Computed values

GGA-PBEsol predicts that orthorhombic MgCuAl (Imma, #74) (remark: without LO-TO splitting) has a highest phonon wavenumber at q = 0 (without LO–TO splitting) of 438 cm-1. r2SCAN meta-GGA gives 1T-PtTe2 (shear strain of +1.5% between the [1-100] and [11-20] directions) a calculated band gap of 0.00 eV. Measurements on PtTe2 (layered 1T, P-3m1) find a band gap of 0.5 eV (monolayer, scanning tunneling spectroscopy). PBEsol+D3(BJ) predicts that Al2SbAs (P-4m2) (3 + 3 superlattice) (remark: doubtful: it includes the strain energy of another functional's geometry) has a formation energy per atom of -0.17 eV atom⁻¹. HSE06+D3(BJ) gives triclinic NSe2O (P-1, #2) (under 0.5 GPa pressure) a calculated Eg (direct) of 2.053 eV. r2SCAN meta-GGA predicts that hexagonal MoN (P6_3/mmc, #194) (biaxial ε∥ = -1.2%, (11-20) plane) has a frequency of the lowest Γ-point optical mode (negative values denote imaginary frequencies) of 117.1 cm-1. GGA-PBEsol predicts that trigonal CsTlTiF6 (P312, #149) (at the lattice parameters of CsTlZrF6) has a frequency of the lowest Γ-point optical mode (negative values denote imaginary frequencies) of 17.15 cm-1, an orientationally averaged electronic relative permittivity εr,∞ of 2.263, a directionally averaged long-wavelength refractive index of 1.504 and a refractive index difference ne − no of -0.117. r2SCAN meta-GGA gives MgCd3Zr4Zn4 (I4mm) a mean atomic volume of 19.4 Å^3/atom. HSE06+BSE gives monoclinic Mg2BN2Cl (C2/c, #15) (at the lattice parameters of Mg2BN2Br) a BSE refractive index at 589 nm of 2.006. HISS predicts that cubic CdAg5 (F-43m, #216) has a calculated band gap of 0.00 eV. HSE12s predicts that hexagonal CaYPt4Zn2 (P-6m2, #187) has a mean atomic volume of 19.1 Å^3/atom. PET-OMat-S (machine-learned potential) gives trigonal Mg3RhCu2 (P-3m1, #164) a frequency of the lowest Γ-point optical mode (negative values denote imaginary frequencies) of 88.00 cm-1. GGA-PBEsol gives tetragonal Cs2CaBr2I2 (I4/mmm, #139) a K0 of 15 GPa. GGA-PBEsol predicts that monoclinic Ba4AsSe2F (P2/m, #10) has a calculated band gap of 0.56 eV. SevenNet-0 (machine-learned potential) predicts that trigonal Ba2ZnF6 (P-3m1, #164) (+0.75% strain applied along the [0001] axis) has an E_strained − E_unstrained of 0.181 meV per atom and a uniaxial normal stress (compression negative) of 0.508 GPa. SG4 gives Sc2InGaO6 (P-3m1) a K0 of 166 GPa. HSE06 hybrid DFT gives Re3Si (Pm-3n) a mean atomic volume of 14.0 Å^3/atom. HSE12s predicts that tetragonal EuAgSF (P4/nmm, #129) has a mean atomic volume of 19.0 Å^3/atom. GGA-PBEsol predicts that rhombohedral Ba3Lu4O9 (R3, #146) (+2.4% biaxial strain parallel to (10-10), zero out-of-plane strain) has a frequency of the lowest Γ-point optical mode (negative values denote imaginary frequencies) of 39.64 cm-1, an orientationally averaged electronic relative permittivity εr,∞ of 4.333 and a directionally averaged long-wavelength refractive index of 2.082. GGA-PBEsol predicts that monoclinic K2PbSSe (P2_1/m, #11) has an electron effective mass m* of 0.44 m_e. r2SCAN meta-GGA gives HfNbCN (P4/mmm) an elastic Debye temperature θD of 609.7 K. HSE12s gives Sc3SiO (Pm-3m) a D(E) averaged from about 0.4 eV below to about 0.4 eV above EF of 0.757 states/eV per atom and a maximum phonon frequency at Γ (simulation cell) of 530.7 cm-1. r2SCAN meta-GGA gives rhombohedral BaSrBiBr (R-3m, #166) a mean atomic volume of 42.5 Å^3/atom. HSE06 hybrid DFT predicts that orthorhombic As4Se3O4 (Amm2, #38) has a calculated band gap of 0.00 eV. DFT-LDA predicts that MnZn3Te4 (P-42m) has a calculated band gap of 0.68 eV. HSE06 hybrid DFT gives orthorhombic RbNbSe3 (Cmc2_1, #36) (biaxial ε∥ = +1%, (001) plane) a calculated band gap of 0.54 eV. vdW-DF2 gives Ca3Al2O6 (I4/mmm) a K0 of 132 GPa. GGA-PBEsol predicts that tetragonal RhCu3 (I4/mmm, #139) (remark: doubtful) has a Drude plasma energy ħω_p averaged over directions of 2.647 eV, a Drude plasma frequency for light polarized in the basal plane of 2.895 eV and a bare c-axis plasma frequency ωp,c of 2.065 eV. r2SCAN meta-GGA predicts that monoclinic Cs4AuBr2Cl (P2/m, #10) has an average distance from Br to its 6 nearest neighbors of 3.645 angstrom. SevenNet-l3i5 (machine-learned potential) predicts that tetragonal Rb2PdF5 (P4/mmm, #123) (biaxial ε∥ = +1.2%, (100) plane) (remark: without LO-TO splitting) has a highest phonon wavenumber at q = 0 (without LO–TO splitting) of 492 cm-1. rVV10 gives orthorhombic InGaS2Se (Cmc2_1, #36) (-0.75% strain applied along the [010] axis) a calculated Eg (direct) of 1.082 eV. MACE-MPA-0 (machine-learned potential) predicts that CuNi4Zn5 (P4/mmm) has a formation energy per atom of -0.21 eV atom⁻¹. r2SCAN meta-GGA gives tetragonal LuAg2 (I4/mmm, #139) (remark: without LO-TO splitting) a highest phonon wavenumber at q = 0 (without LO–TO splitting) of 138 cm-1.